We ran LDA on HfTiTa2Nb2C6 [P3m1] and found that its mean atomic volume is 10.8 Å3/atom.

When Mg4Zn3O7 [Cm] is calculated with rigid-ion Morse (force field), the B_0 is 177 GPa.

We ran PET-OMat-S (machine-learned potential) on zinc-blende SiGe [F-43m] and found that its polycrystalline shear modulus in the Voigt-Reuss-Hill approximation is 53.24 GPa, its polycrystalline Young's modulus (Hill) is 128.3 GPa, its total-energy difference E − E_Pmma is 7.01 meV per atom, its Poisson's ratio ν_H in the Hill approximation is 0.205, its theoretical Vickers hardness (H_v, empirical model) is 8.039 GPa and its aggregate compressional wave velocity V_P is 6.135 km s⁻¹.

When In2GaAl2Sb5 [Cm] (ε_biax = -4.5% in the (001) plane, all other strains zero) is calculated with r²SCAN, the CBM effective mass is 0.16 m_0.

When fluorite CdF2 [Fm-3m] (on the lattice of CaF2) is calculated with revPBE, the softest optical mode frequency at q = 0 (negative if unstable) is 158.6 1/cm.

When wurtzite GaAs [P6_3mc] is calculated with PBEsol+D3(BJ) (remark: without LO-TO splitting), the highest Γ-point phonon frequency is 276 1/cm. Experiment gives GaAs (P63mc) a highest zone-centre phonon of 267 cm⁻¹ (nanostructure, Raman scattering at room temperature).

We ran GGA-PBE on SrMnO3 [P6_3/mmc] (ferromagnetic order) and found that its unit-cell parameter a is 5.482 Å, its c is 4.883 Å, its crystal density is 4.980 g/cm3 and its mean nearest-neighbor separation is 2.076 Å.

We ran LDA on In4TeSe2S [Fmm2] (biaxially strained by -1.5% in the (001) plane) and found that its unit-cell parameter a is 6.567 Å, its lattice constant b is 11.03 Å, its c is 11.30 Å, its crystal density is 6.305 g/cm3, its mean nearest-neighbor separation is 2.746 Å and its minimum first-shell distance around Te is 2.788 Å.

When HfWSiGe [Pmmm] is calculated with WC, the mean atomic volume is 16.2 Å3/atom.

We ran PET-OMat-S (machine-learned potential) on CsRbSnCl6 [F-43m] and found that its polycrystalline shear modulus in the Voigt-Reuss-Hill approximation is 4.68 GPa, its polycrystalline Young's modulus (Hill) is 11.93 GPa, its C11 is 13.74 GPa, its C12 is 6.32 GPa, its C44 is 5.47 GPa and its Poisson's ratio ν_H in the Hill approximation is 0.274.

We ran LDA on In3AsSb2 [I4/mmm] (biaxially strained by -3% in the (001) plane) (remark: doubtful: the k-mesh, or the interpolation on it, may be too coarse) and found that its electronic density of states near the Fermi level (within about 0.2 eV) is 0.570 states/eV per atom.

We ran r2SCAN+rVV10 on Au3Cu4 [Imm2] (remark: doubtful: it includes the strain energy of another functional's geometry) and found that its ΔE_f is -0.02 eV atom⁻¹.

We ran optB88-vdW on FeNiB [Fmmm] and found that its electronic density of states near the Fermi level (within about 0.2 eV) is 0.819 states/eV per atom, its spin polarisation near the Fermi level is -12.32 % and its largest atomic spin magnetic moment is 1.742 Bohr magnetons.

When BiMn2VO7 [Cm] (biaxially strained by -2% in the (001) plane) is calculated with LAK, the net magnetization is 0.73 Bohr magnetons per atom.

When PbSb2O6 [P-31m] (biaxially strained by +2.4% in the (10-10) plane) is calculated with GGA-PBEsol, the hole conductivity effective mass (directional harmonic mean) is 0.684 m_0, the E_strained − E_unstrained is 8.053 meV per atom and the mean biaxial stress (tension positive) is 3.584 GPa.

When a free-standing 2D crystal of In5GaS6 (using the In5GaSe6 cell parameters) is calculated with HSE06@PBE, the ionization potential is 6.53 eV.